MnMoN2 (Pbcm) / r2SCAN meta-GGA / shear modulus: 126 GPa / elastic modulus: 325 GPa
Na2W4O13 (P-1) / r2SCAN meta-GGA / magnetization M: 0.0 μB per atom
Mg3Be2Mo2N6 (P-3m1) / r2SCAN meta-GGA / magnetization M: 0.0 μB per atom
LaNi2Ir3 (Amm2), (011) face, ISPIN = 1 / r2SCAN meta-GGA / surface energy: 2.0 J m-2
Ge5Te2S8 (I-4) / r2SCAN meta-GGA / heat of formation: -0.3 eV per atom
zincblende BP / RPA on RPBE's orbitals, for r2SCAN's lowest face / surface energy γ (RPA): 2.30 J m-2
Ag16FeAl7B8O32 (P1) / r2SCAN meta-GGA (remark: the magnetic order is undecided) / magnetization M: 0.1 μB per atom
Cu2Se (P4_32_12) / DFT (PBEsol) / shear modulus: 32 GPa / elastic modulus: 86 GPa
Ge3MoTe3O2F16 (C2) / r2SCAN+rVV10 / formation energy with respect to competing phases: -1 meV per atom
Cu4Sn3As (P3m1), (0001) face / r2SCAN+rVV10 / surface energy: 0.5 J m-2
kyawthuite (BiSbO4) / r2SCAN meta-GGA / density: 8.30 g/cm^3 / formation energy with respect to competing phases: -72 meV per atom / cohesive energy: 4.18 eV per atom
Ti3TcRh2 (P4/mmm) / r2SCAN meta-GGA / bulk modulus K: 210 GPa
Pt2CuAg (R-3m) / r2SCAN+rVV10 / computed band gap: 0.0 eV
ordered CdTe0.8Se0.2 (I-4) / HSE06 hybrid DFT / computed band gap: 1.2 eV; vs experiment: CdTe0.8Se0.2 (alloy, F-43m): band gap = 1.43 eV (photoluminescence)
Be4MoN4 (P6_3mc) / r2SCAN meta-GGA / heat of formation: -1.1 eV per atom
Na2H3IO6 (R3) / r2SCAN+rVV10 / shear modulus: 28 GPa / elastic modulus: 71 GPa
γ-InSe, point defect Li_i / the study of a defect (r2SCAN+rVV10, against HSE06's band edges) / defect formation energy at mid-gap under the most favorable growth conditions: 0.12 eV / interstitial formation energy at mid-gap (elemental reference): -1.37 eV
SrBiO3 (R-3) / r2SCAN meta-GGA / density: 7.30 g/cm^3 / cohesive energy: 4.49 eV per atom
HoErLuYO6 (Ibca) / r2SCAN meta-GGA / volume: 14 A^3/atom
Zr2Ta2W3O2 (I4/mmm), (109) face / r2SCAN+rVV10 / surface energy: 2.8 J m-2
half-Heusler TiCoSb (F-43m) / r2SCAN meta-GGA / density: 7.57 g/cm^3 / formation energy with respect to competing phases: -277 meV per atom / cohesive energy: 4.62 eV per atom
RbTa22Nb4S4 (P4/mmm) / r2SCAN meta-GGA / average surface energy γ_avg of the Wulff particle: 0.69 J m-2 / Wulff area ratio A_{hkl}/A_total for the dominant form: 77 % / flatness of the Wulff construction: 6.31 / crystal elongation from the Wulff construction: 1 / sphericity of the Wulff shape: 0.55 / 5 nm particle formation energy: -0.157 eV per atom
TbY2Ni6B6C3 (I4/mmm), (114) face, ISPIN = 1 / r2SCAN meta-GGA / surface energy: 1.8 J m-2
ordered Ca2Ge0.5Si0.5 (Pmc2_1) / r2SCAN+rVV10 / shear modulus: 25 GPa / elastic modulus: 61 GPa
Zr3C2Cl2 (R-3m), (0001) face / r2SCAN meta-GGA / surface energy: 0.0 J m-2
V2MoRu (Fm-3m), (331) face / r2SCAN+rVV10 / vacuum work function: 4.3 eV
Zn7AuTa16O48 (C2/m), (110) face / r2SCAN meta-GGA / surface energy: 1.0 J m-2
RuSbAs (P2_12_12_1) / r2SCAN meta-GGA / shear modulus: 100 GPa / elastic modulus: 242 GPa
Li2ZnTi21Se42I (R3) / r2SCAN+rVV10 / magnetization M: 0.0 μB per atom
Zr5AsSe4 (I4/mmm) / r2SCAN+rVV10 / density: 6.82 g/cm^3 / formation energy with respect to competing phases: 227 meV per atom / cohesive energy: 5.69 eV per atom / DOS at E_F: 0.59 per eV per atom
CuAg5In2 (P4/mmm), (113) face / r2SCAN meta-GGA / vacuum work function: 4.4 eV
Ra2InPaO6 (Fm-3m), (111) surface / r2SCAN meta-GGA / surface energy: 1.3 J m-2